formula; symmetry; case; functional; remark; result; experiment
Na4PtPdC4; P-3m1; -; PBEsol; -; formation enthalpy 0.1 eV/atom; -
TiWAlC; P-6m2; 8 GPa; PBEsol; -; density of electronic states g(E) within roughly 0.2 eV on either side of the Fermi level 0.529 states/eV per atom; -
TaP; P-6m2; -; PET-OMat-S (machine-learned potential); -; "VRH shear modulus G 125.0 GPa; VRH Young's modulus 309.5 GPa; elastic constant C11 288.3 GPa; elastic constant C12 124.7 GPa; elastic constant C13 136.0 GPa; elastic constant C33 436.9 GPa"; -
Cd3MgS3Se; R3m; -; r2SCAN; -; theoretical direct gap Eg,dir 1.909 eV; -
Na2CoNiO4; Pc; -; PBE+U; -; formation enthalpy -1.4 eV/atom; -
ReTcO6; P4/mmm; -; PET-OMat-S (machine-learned potential); -; atomic volume 13 A^3/atom; -
In2GaN2Sb; Imm2; -; r2SCAN; -; density of electronic states g(E) within roughly 0.2 eV on either side of the Fermi level 0.135 states/eV per atom; -
Ta2Nb4AsP5; Cm; +2% axial strain in the [010] direction; PBEsol; -; "E_strained − E_unstrained 4.625 meV/atom; σ (uniaxial, tension positive) 4.715 GPa"; -
SrLu2SnO6; R32; -; MACE-MPA-0 (machine-learned potential); -; softest optical mode frequency at q = 0 (negative if unstable) -176.8 cm-1; -
CoNiGeSi; Pmm2; -2.25% axial strain in the [100] direction; PBEsol; -; "density of electronic states g(E) within roughly 0.4 eV on either side of the Fermi level 0.432 states/eV per atom; DOS spin polarization near EF -18.51 %; largest local spin magnetic moment μ_spin 0.474 μB; E_strained − E_unstrained 1.503 meV/atom; σ (uniaxial, tension positive) -1.839 GPa"; -
La4AgGaO8; C2/m; -; PBEsol; -; electron effective mass m* 0.52 m0; -
cubic SrTiO3; Pm-3m; -1% uniaxial strain along [001]; PBEsol; without LO-TO splitting; maximum zone-center phonon frequency (no LO-TO splitting) 554 cm-1; unstrained SrTiO3 (cubic perovskite, Pm-3m): highest zone-centre phonon 544 cm⁻¹ (single crystal, 300 K, infrared ellipsometry)
hcp Fe; -; +3% axial strain in the [11-20] direction; AM05; doubtful; "density of electronic states g(E) within roughly 0.2 eV on either side of the Fermi level 1.270 states/eV per atom; mean Fermi speed 3.525 10⁵ m/s"; -
PbZnSSe; P3m1; -; vdW-DF2; -; softest optical mode frequency at q = 0 (negative if unstable) 25.26 cm-1; -
Ga4Sb3As; R3m; -; PBE; -; theoretical bandgap energy 0.0 eV; GaAs0.25Sb0.75 (alloy, F-43m): band gap 0.68 eV (polycrystal, 300 K, optical)
ZrSnSSe3; P3m1; -1% isotropic strain within the (0001) plane; PBE+D3(BJ); -; strain perpendicular to the (0001) plane 0.575 %; -
β-Mo2N; -; +3.6% isotropic strain within the (001) plane; PBEsol; -; "length of lattice vector a 4.368 Å; unit-cell edge length c 7.676 Å; crystal density 9.340 g/cm³; mean nearest-neighbour distance 2.044 Å; shortest bond length from Mo to its first coordination sphere 2.044 Å; maximum first-shell bond length around molybdenum 2.187 Å"; "unstrained Mo2N (I41/amd): a = 4.2, c = 8 Å (diffraction); unstrained Mo2N (β, tetragonal, I41/amd): density 9.3 g/cm³"
CdZnO2; P63mc; -; PBE; doubtful: the gap is so narrow that the bands may be crossed or inverted; theoretical direct gap Eg,dir 0.020 eV; -
CeOTe; -; sheet; HSEsol; doubtful: this k-mesh is coarse for a metal; workfunction 5.4 eV; -
In2GaN2As; P3m1; -1% uniaxial strain along [0001]; PBE; -; "length of lattice vector a 3.715 Å; unit-cell edge length c 18.35 Å; crystal density 6.093 g/cm³; mean nearest-neighbour distance 2.198 Å; shortest bond length from Ga to its first coordination sphere 1.947 Å; maximum first-shell bond length around gallium 2.202 Å"; -
CO2; Fd-3m; -; revPBE; -; theoretical bandgap energy 3.7 eV; -
Fe3Co; Pmm2; -; PBE; -; theoretical bandgap energy 0.0 eV; -
ordered AlAs0.5Sb0.5; R3m; -; PBE; -; hole effective mass (harmonic mean over directions) 0.179 m0; -
LaGaSe3; R-3c; -; PBE; -; atomic volume 25 A^3/atom; -